Formula, Symmetry, Case, Functional, Result, measured
Co2ZrSi2(100) surface, I4/mmm, 7.4 Å film, DFT-PBE, E_vac − EF 4.50 eV, -
cubic KMnF3, -, -, DFT-PBE, GH 26.50 GPa; Hill-averaged Young's modulus 69.41 GPa; elastic constant C11 105.4 GPa; elastic constant C12 38.58 GPa; elastic constant C44 22.68 GPa; maximum local spin moment 4.199 Bohr magnetons, "shear modulus 32.5 GPa (VRH average of elastic constants of Aleksandrov et al.), C11 115.3 GPa (perovskite, 293 K, sound velocity), C12 40.5 GPa (cubic, single crystal, Brillouin scattering), C44 25.6 GPa (perovskite, single crystal, 298 K, Brillouin light scattering), ordered moment 5 μB (perovskite, for Mn)"
Zn6SeTe5, C2, -, HSE06@PBE, calculated lowest direct bandgap 2.090 eV, -
YInAlGaO6, R3, -, MACE-MPA-0 (machine-learned potential), atomic volume 11.1 Å^3/atom, -
Au2In3Sn, R3m, -, DFT-PBEsol, E_form -0.23 eV atom⁻¹, -
zinc-blende AlP(110) surface, F-43m, 5.8 Å film, DFT-PBEsol, avg. NN distance rNN 2.345 Å; separation of the film's two opposite outermost atomic planes 4.248 Å; minimum nearest-neighbour distance 2.327 Å, -
ordered Ba0.5Sr0.5Al4, C2/m, -, DFT-PBE, lattice parameter a 6.387 Å; b lattice parameter 11.29 Å; unit-cell parameter c 6.385 Å, -
YSc2InN4, I-4m2, "neutral N vacancy (next to 1 In, 3 Sc and 2 Y), 32-atom cell, from the pure elements", DFT-PBE, defect formation energy 2.77 eV, -